First-principles data

Task: estimate the DFT-PBEsol result for rock-salt BaSe (space group Fm-3m) (biaxially strained by +0.75% in the (001) plane).
Answer: V/N 35.7 Å^3/atom
In experiments on unstrained BaSe (Fm-3m), the volume is 35.94 Å³/atom (diffraction).

Task: estimate the vdW-DF-cx result for A-La2O3 (under 6 GPa pressure).
Answer: V/N 15.4 Å^3/atom
In the lab, La2O3 (Ia-3) at ambient pressure shows a volume of 18.62 Å³/atom (diffraction).

Task: estimate the DFT-r2SCAN result for Au5Cd (space group F-43m).
Answer: V/N 19.2 Å^3/atom

Task: estimate the SevenNet-0 (machine-learned potential) result for c-BN.
Answer: V/N 5.9 Å^3/atom
In the lab, BN (F-43m) shows a volume of 5.91 Å³/atom (diffraction).

Q: What does DFT-r2SCAN give for tetragonal ZrH2 (under 15 GPa pressure)?
A: The V/N is 8.3 Å^3/atom.
Experiment gives ZrH2 (I4/mmm) at ambient pressure a volume of 9.09 Å³/atom (diffraction).

Task: estimate the DFT-PBE result for B2 RuTi (under 3 GPa pressure).
Answer: V/N 14.4 Å^3/atom
In experiments on RuTi (Pm-3m) at ambient pressure, the volume is 14.42 Å³/atom (diffraction).

Task: estimate the DFT-r2SCAN result for Sn2CuNi (space group P-3m1).
Answer: V/N 17.7 Å^3/atom

Q: What does SevenNet-0 (machine-learned potential) give for ceria (CeO2) (space group Fm-3m) (biaxially strained by +2% in the (001) plane)?
A: The V/N is 14.0 Å^3/atom.
Measurements on unstrained CeO2 (Fm-3m) find a volume of 13.18 Å³/atom (298 K, diffraction).

Task: estimate the SevenNet-l3i5 (machine-learned potential) result for Hf2Ge (space group I4/mcm).
Answer: V/N 19.4 Å^3/atom

Task: estimate the DFT-r2SCAN result for Al5PtTa2 (space group P4/mmm).
Answer: V/N 15.8 Å^3/atom

Q: What does MACE-MPA-0 (machine-learned potential) give for AlAgRhRu (space group F-43m)?
A: The V/N is 14.9 Å^3/atom.

Task: estimate the DFT-r2SCAN result for TiSiC2 (space group R3m).
Answer: V/N 12.5 Å^3/atom

Q: What does DFT-PBEsol give for face-centered cubic Pt (under 10 GPa pressure)?
A: The V/N is 14.5 Å^3/atom.
In the lab, Pt (Fm-3m) at ambient pressure shows a volume of 15.08 Å³/atom (diffraction).

Q: What does DFT-PBEsol give for InGaAlN3 (space group P3m1) (-1.6% biaxial strain in the (0001) plane)?
A: The V/N is 12.1 Å^3/atom.

Q: What does DFT (LDA) give for ZrHfN2 (space group P-6m2)?
A: The V/N is 11.4 Å^3/atom.

Task: estimate the PET-OMat-S (machine-learned potential) result for alpha-GaN.
Answer: V/N 11.8 Å^3/atom
In the lab, GaN (P63mc) shows a volume of 11.52 Å³/atom (diffraction).

Task: estimate the rSCAN result for In2RhLi (space group Fm-3m).
Answer: V/N 16.9 Å^3/atom

Task: estimate the PET-MAD-S 1.6 (machine-learned potential) result for Sr2AsBr (space group R-3m).
Answer: V/N 33.0 Å^3/atom

Q: What does RPBE give for CdInAlO4 (space group R3m)?
A: The V/N is 13.2 Å^3/atom.

Q: What does DFT-PBE give for rock-salt ZrN (space group Fm-3m)?
A: The V/N is 12.0 Å^3/atom.
Measurements on ZrN (Fm-3m) find a volume of 11.99 Å³/atom (diffraction).

Q: What does DFT-PBE give for ReO3-type ScF3?
A: The V/N is 16.7 Å^3/atom.
When ScF3 (Pm-3m) is measured, the volume is 16.15 Å³/atom (300 K, diffraction).

Q: What does DFT-PBEsol give for AlB2-type NbB2 (space group P6/mmm)?
A: The V/N is 9.1 Å^3/atom.

Q: What does DFT-PBEsol give for rock-salt BaTe?
A: The V/N is 41.8 Å^3/atom.
As measured, it has a volume of 42.62 Å³/atom (diffraction).

Q: What does PBE+D3(BJ) give for rock-salt CaS (space group Fm-3m) (+2.4% biaxial strain in the (001) plane)?
A: The V/N is 23.4 Å^3/atom.
In experiments on unstrained CaS (Fm-3m), the volume is 23.03 Å³/atom (diffraction).

Q: What does DFT-PBE give for CsCl-type AlCo (biaxially strained by +1.6% in the (001) plane)?
A: The V/N is 11.8 Å^3/atom.

Q: What does revPBE give for VWC2 (space group P-3m1)?
A: The V/N is 10.2 Å^3/atom.

Task: estimate the PET-MAD-S 1.6+D3(BJ) (machine-learned potential) result for stishovite (SiO2) (space group P42/mnm).
Answer: V/N 7.7 Å^3/atom
When it is measured, the volume is 7.75 Å³/atom (diffraction).

Q: What does DFT (LDA) give for Cd3ZnSe4 (space group P-43m)?
A: The V/N is 25.6 Å^3/atom.

Task: estimate the PET-OMAD-S (machine-learned potential) result for In (space group I4/mmm) (+2% uniaxial strain along [100]).
Answer: V/N 25.6 Å^3/atom
In experiments on unstrained In (I4/mmm), the volume is 26.14 Å³/atom (diffraction).

Task: estimate the PET-OMat-S (machine-learned potential) result for V3S2 (space group R32).
Answer: V/N 14.4 Å^3/atom

Q: What does DFT-PBEsol give for B11 ZrAg (space group P4/nmm)?
A: The V/N is 19.4 Å^3/atom.
In experiments on it, the volume is 19.85 Å³/atom (diffraction).

Q: What does SevenNet-l3i5+D3(BJ) (machine-learned potential) give for ZnTe (space group F-43m) (at 1 GPa)?
A: The V/N is 27.8 Å^3/atom.
Measurements on ZnTe (F-43m) at ambient pressure find a volume of 28.08 Å³/atom (diffraction).